Computed values

Task: estimate the r2SCAN result for the (1 1 1) surface plane of dicopper oxide [Pn-3m].
Answer: VBM depth below vacuum 4.96 eV
In the lab, it shows an ionisation energy of 5.62 eV (cuprite, simple cubic, (111) face, 300 K, photoemission with 6 eV laser light).

Q: What does r2SCAN+rVV10 give for the (0 0 1) surface plane of ZrBaN<sub>2</sub> [P4/nmm]?
A: The VBM depth below vacuum is 2.31 eV.

Q: What does r2SCAN+U give for the (1 2 1) surface plane of orthorhombic perovskite scandium chromite?
A: The VBM depth below vacuum is 5.64 eV.

Q: What does r2SCAN+rVV10 give for the (11-23) surface plane of Ni2In-type calcium fluoride?
A: The VBM depth below vacuum is 7.63 eV.
In experiments on CaF2 (Fm-3m), the ionisation energy is 11.96 eV (printed as work function, Fermi energy plus half the gap).

Task: estimate the r2SCAN result for the (0 0 1) surface plane of InAsO<sub>3</sub> [Pnma].
Answer: VBM depth below vacuum 6.30 eV

Task: estimate the r2SCAN result for the (0001) surface plane of Ga<sub>3</sub>LiCs<sub>2</sub>F<sub>12</sub> [R-3m].
Answer: VBM depth below vacuum 6.90 eV

Task: estimate the r2SCAN+rVV10 result for the (0 1 0) surface plane of CdHoCsTe<sub>3</sub> [Cmcm] (remark: 4f levels left out).
Answer: VBM depth below vacuum 2.83 eV

Task: estimate the r2SCAN+rVV10 result for the (0 0 1) surface plane of scheelite-type zirconium germanate.
Answer: VBM depth below vacuum 7.85 eV

Q: What does r2SCAN give for the (100) surface of Ag2SnTe2Se [Cmc21]?
A: The VBM depth below vacuum is 5.08 eV.

Task: estimate the r2SCAN result for the (110) surface of Al2SbP [I-42d].
Answer: VBM depth below vacuum 5.48 eV

Q: What does r2SCAN+rVV10 give for the (1 0 0) surface plane of antimony(III) sulfide [Pnma]?
A: The VBM depth below vacuum is 5.70 eV.

Task: estimate the r2SCAN result for the (100) surface of CaSn2O5 [Pbam].
Answer: VBM depth below vacuum 7.47 eV

Q: What does r2SCAN+rVV10 give for the (0 1 0) surface plane of ordered Mg<sub>0.5</sub>Zn<sub>0.5</sub>Se [Pmn2<sub>1</sub>]?
A: The VBM depth below vacuum is 6.44 eV.

Task: estimate the r2SCAN+rVV10 result for the (1 1 0) surface plane of CdSiBi<sub>2</sub> [I-42d].
Answer: VBM depth below vacuum 4.40 eV

Task: estimate the r2SCAN result for the (11-20) surface of TmGaO3 [P63cm] (remark: 4f levels left out).
Answer: VBM depth below vacuum 6.29 eV

Q: What does r2SCAN+rVV10 give for the (11-20) surface of MgHg2Cd2Te5 [R3m]?
A: The VBM depth below vacuum is 5.35 eV.

Task: estimate the r2SCAN result for the (0001) surface plane of SnCu<sub>2</sub>Br<sub>6</sub> [R-3].
Answer: VBM depth below vacuum 6.00 eV

Task: estimate the r2SCAN result for the (10-10) surface plane of MgBaO<sub>2</sub> [P3<sub>1</sub>21].
Answer: VBM depth below vacuum 3.29 eV

Q: What does r2SCAN give for the (0 1 0) surface plane of InBe<sub>2</sub>SbN<sub>4</sub> [Pmn2<sub>1</sub>]?
A: The VBM depth below vacuum is 6.36 eV.

Q: What does r2SCAN+rVV10 give for the (0 1 0) surface plane of InYTe<sub>3</sub> [Ama2]?
A: The VBM depth below vacuum is 5.73 eV.

Q: What does r2SCAN give for the (023) surface of LiNb2O5 [Cmcm]?
A: The VBM depth below vacuum is 3.36 eV.

Q: What does r2SCAN+rVV10 give for the (0 0 1) surface plane of ZrPbS<sub>3</sub> [Pnma]?
A: The VBM depth below vacuum is 5.92 eV.

Task: estimate the r2SCAN result for the (010) surface of Li3RuO4 [P2/c].
Answer: VBM depth below vacuum 5.15 eV

Task: estimate the r2SCAN+rVV10 result for the (1 0 0) surface plane of Zr<sub>2</sub>HfN<sub>4</sub> [Pnma].
Answer: VBM depth below vacuum 5.66 eV